DFT results

HfZr2Se6 in P-31c by optB86b-vdW (remark: doubtful: it includes the strain energy of another functional's geometry) -> E_f -1.4 eV per atom
PbI₂, ultrathin sheet, -0.5% biaxial strain in its plane by DFT-LDA -> average electron effective mass 0.23 mₑ
Ru₄Al in I4/m by PBEsol+DMFT -> maximum dynamically screened moment of a d shell in the paramagnetic state 0.175 Bohr magnetons, largest equal-time local magnetic moment of any d shell 1.567 Bohr magnetons, quasiparticle mass enhancement factor m*/m_b 1.248
CdI₂ in R3̄m by GW (G0W0 from r2SCAN) -> computed min. direct gap 3.764 eV [observed: CdI2 (P63mc): smallest direct gap = 3.8 eV (at an unstated temperature, by optical reflectivity, on a single crystal)]
C₄H₈N₁₀O₈ in P1̄ by SevenNet-0+D3(BJ) (machine-learned potential) (remark: without LO-TO splitting) -> ω_max(Γ) 3344 cm⁻¹
Cs3SF in Pm-3m by GW (G0W0 from r2SCAN) -> imaginary refractive index (589 nm) 0.000
W₃Au in Pm3̄n, +0.8% uniaxial strain along [111] by SevenNet-l3i5 (machine-learned potential) -> average volume per atom 17 Å^3/atom
Be₃HgTe₄ in P4̄3m by SevenNet-0 (machine-learned potential) -> E_f -0.3 eV per atom
NiRu3Co2 in Amm2 by SevenNet-l3i5 (machine-learned potential) -> E_f 0.1 eV per atom
3R-Nb₂CS₂, -0.8% uniaxial strain along [11-20] by r2SCAN+D3(BJ) -> density of states within about 0.2 eV of the Fermi energy 0.304 states/eV per atom, energy relative to the unstrained structure 0.827 meV/atom, uniaxial stress σ (positive in tension) -2.145 GPa
Co2NiAl in P4/mmm by PBEsol+SOC -> total magnetic moment per atom 0.7 μB per atom
WFe₃Ni₄ in I4/mmm by GGA-PBEsol -> total magnetic moment per atom 0.9 μB per atom
NaCaLuH₆ in P6̄, +1.6% biaxial strain in the (11-20) plane by GGA-PBEsol (remark: doubtful) -> m_h* (harmonic average over directions) 1.195 mₑ
Sr2TeSeV4O16 in C2/m, +1% uniaxial strain along [100] by r²SCAN -> maximum first-shell bond length around oxygen 1.764 Å, average Poisson strain -0.113 %
PbSiC₂ in Pmm2, at 2 GPa by r2SCAN+rVV10 -> average volume per atom 15 Å^3/atom
rock-salt HfN, +2.4% uniaxial strain along [111] by MACE-MPA-0 (machine-learned potential) -> energy relative to the unstrained structure 5.438 meV/atom, uniaxial stress σ (positive in tension) 6.058 GPa
MnPt₄CoNi₃ in Imm2, +2% biaxial strain in the (001) plane by GGA-PBEsol -> density of states within about 0.2 eV of the Fermi energy 1.098 states/eV per atom, spin polarisation near the Fermi level -35.57 %, largest local magnetic moment (spin contribution) 3.302 Bohr magnetons, energy relative to the unstrained structure 12.59 meV/atom, direction-averaged in-plane stress σ_ip (positive for tension) 7.663 GPa
C₆H₅FN₂ in P1̄ by r2SCAN+D3(BJ) -> average volume per atom 10 Å^3/atom
ordered GaP₀.₂As₀.₈ in Imm2 by MACE-MPA-0 (machine-learned potential) -> E_f -0.4 eV per atom
ThNI, ultrathin sheet by HSE -> conduction band minimum below the vacuum level 2.7 eV
DyAuPd₄ in F4̄3m by GGA-PBEsol (remark: doubtful) -> density of states within about 0.2 eV of the Fermi energy 1.893 states/eV per atom
CuAu-I-type PtMn, +2.25% uniaxial strain along [100], other dimensions held by HSE -> computed energy band gap 0.0 eV [observed: unstrained PtMn (P4/mmm): band gap = 0 eV (metallic, no gap)]
Ba₂IrRhAs₂F₂ in P4̄m2 by r²SCAN -> mass density 7.706 g cm⁻³, nearest-neighbor distance averaged over all atoms 2.544 Å, lattice parameter a 4.144 Å, c-axis lattice parameter 9.506 Å, As-site bond length averaged over the 4 nearest neighbours 2.469 Å
IrCuAl in Imma by DFT-LDA -> E_f -0.3 eV per atom
ordered Cu₃Sn₀.₅Ge₀.₅ in P4/mmm by HSE -> compression modulus 108 GPa
Mg₂Pt₂Ga in Immm by rSCAN (remark: doubtful: it includes the strain energy of another functional's geometry) -> E_f -0.8 eV per atom
Fe₅Ga₂Sn in I4/mmm by r²SCAN -> density of states within about 0.2 eV of the Fermi energy 0.661 states/eV per atom, spin polarisation near the Fermi level -50.13 %, largest local magnetic moment (spin contribution) 2.785 Bohr magnetons
V7Ni in Im-3m by DFT-LDA -> density of states within about 0.2 eV of the Fermi energy 1.147 states/eV per atom
InAl₂Sb₃ in Imm2 by DFT-LDA -> average volume per atom 30 Å^3/atom
ReIr₈ in I4/mmm by GGA-PBEsol -> density of states within about 0.2 eV of the Fermi energy 0.728 states/eV per atom, G_VRH 247.7 GPa, aggregate Young's modulus Y (VRH) 612.7 GPa, second-order elastic constant C11 738.8 GPa, second-order elastic constant C12 163.2 GPa, second-order elastic constant C13 259.9 GPa
YGe3 in Cmcm, +2% biaxial strain in the (100) plane, other dimensions held by r²SCAN -> computed energy band gap 0.0 eV
Ge₆SSe₄Te in Cm, at 1.5 GPa by HSE -> computed energy band gap 0.5 eV